DFT results

ordered Cd0.5Hg0.25Zn0.25Te (Cm) (+4.5% shear strain between [001] and [010]) was studied in WC (remark: doubtful: the gap is so narrow that the bands may be inverted), where its effective mass of electrons equals 0.04 m_e.
ZnInPSe (R3m) was studied in BLYP, where its Debye temperature from elastic constants equals 264.4 K.
Cu7AgIn (Imm2) was studied in BLYP (remark: doubtful: it includes the strain energy of another functional's geometry), where its formation energy equals 0.1 eV per atom.
Within GGA-PBEsol, Au2InSn (R-3m) is found to have a cell volume per atom of 22 Å3/atom.
cubic CsPbBr3 (Pm-3m) was studied in PET-OMat-S (machine-learned potential), where its cell volume per atom equals 43 Å3/atom. Measurements on CsPbBr3 (Pm-3m) find a volume of 40.45 Å³/atom (diffraction).
Within r2SCAN+rVV10, ZrHfSe2Te2 (P2/m) (+1.5% uniaxial strain along [100]) is found to have a cell volume per atom of 29 Å3/atom.
Within BLYP, Co2AgNi5 (P2) (+1.5% biaxial strain in the (001) plane) is found to have a density of states N(E) averaged over approximately E_F ± 0.2 eV of 1.269 states/eV per atom, a spin polarization near the Fermi level of -75.31 % and a highest spin moment of any atom of 1.695 Bohr magnetons.
Ag2Rh5 (I4/mmm) was studied in r2SCAN+rVV10, where its formation energy equals 0.1 eV per atom.
Within MACE-MPA-0 (machine-learned potential), MgCoC4N4Se4 (I-4) is found to have a formation energy of 0.1 eV per atom.
Within WC, Sc2GaSb (Cmcm) (-3.6% uniaxial strain along [001]) is found to have a density of states N(E) averaged over approximately E_F ± 0.2 eV of 0.524 states/eV per atom.
SnZrBr6 (C2/m) was studied in LDA, where its formation energy equals -1.5 eV per atom.
Within GGA-PBEsol, MgLi2SiS4 (I-42m) is found to have a calculated E_g^dir of 3.352 eV.
Within HSE06, PbFe2Cl6 (P-31m) is found to have a highest spin moment of any atom of 3.657 Bohr magnetons.
Within HSE06, Re3Pt12Co (P4/mmm) is found to have a density of states N(E) averaged over approximately E_F ± 0.4 eV of 0.580 states/eV per atom, a spin polarization near the Fermi level of 14.18 % and a highest spin moment of any atom of 2.232 Bohr magnetons.
Within GGA-PBEsol, MoPt2S4Te2 (C2/m) (remark: doubtful: it relaxed to a cell whose proportions differ from the given one's by over 8%) is found to have a formation energy of -0.3 eV per atom.
LaCuCdAs2 (P3m1) was studied in LDA, where its cell volume per atom equals 22 Å3/atom.
Within vdW-DF-C09, chalcopyrite CdSnAs2 (I-42d) (remark: doubtful: it includes the strain energy of another functional's geometry) is found to have a formation energy of -0.1 eV per atom. When it is measured, the formation enthalpy is -60.7 kJ/mol.
SrLaRu2Ge2 (P4mm) (+6.75% shear strain between [100] and [001]) was studied in r2SCAN+SOC, where its density of states N(E) averaged over approximately E_F ± 0.2 eV equals 0.680 states/eV per atom.
tetragonal CaTiO3 (I4/mcm) (+0.75% uniaxial strain along [110]) was studied in rigid-ion Morse (force field) (remark: without LO-TO splitting), where its maximum zone-center phonon frequency (no LO-TO splitting) equals 896 1/cm.
Within PET-OMat-S (machine-learned potential), ZrTa2Mo2C5 (C2/m) (+1% biaxial strain in the (100) plane) is found to have a total energy per atom referenced to zero strain of 3.970 meV per atom and a direction-averaged in-plane stress σ_ip (positive for tension) of 5.498 GPa.
VCoNiSi3 (R3m) (+2.25% uniaxial strain along [1-100]) was studied in GGA-PBEsol, where its total energy per atom referenced to zero strain equals 5.367 meV per atom and its uniaxial stress (+ tensile, − compressive) equals 5.882 GPa.
Within HSE06, MgZn5S4Te2 (R3) is found to have a formation energy of -0.9 eV per atom.
Within optB88-vdW+SOC, TiCrAl6 (P4/mmm) is found to have a magnetic moment per atom of 0.2 μ_B/atom.
Within PBEsol+DMFT, BeFeSi (I4mm) is found to have a calculated electronic band gap of 0.2 eV.
Within MACE-MPA-0 (machine-learned potential), TaAg6Al5 (Cmmm) (remark: without LO-TO splitting) is found to have a maximum zone-center phonon frequency (no LO-TO splitting) of 322 1/cm.
Within SevenNet-l3i5 (machine-learned potential), Nb3W3Mo2 (Cmm2) (+3% uniaxial strain along [100]) is found to have a cell volume per atom of 17 Å3/atom.
Li2PbI4 (Imma) was studied in HSE06, where its formation energy equals -1.1 eV per atom.
Within rVV10, CuSnO2 (C2/m) (-1.5% biaxial strain in the (010) plane) is found to have a magnetic moment per atom of 0.0 μ_B/atom.
LuAuSnS3 (Cmcm) was studied in r²SCAN, where its cell volume per atom equals 24 Å3/atom.
In2AlP3 (Cm) was studied in mBJ, where its effective mass of electrons equals 0.33 m_e.
Fe5Cd (Cmmm) was studied in GGA-PBEsol, where its frequency of the lowest Γ-point optical mode (negative values denote imaginary frequencies) equals 80.71 1/cm.
Within r²SCAN, Mg6CdAl (P4/mmm) (on the lattice of Mg6InAl) is found to have a nearest-neighbor distance averaged over all atoms of 3.086 Å and a mean Cd-site bond distance (CN = 12) of 3.138 Å.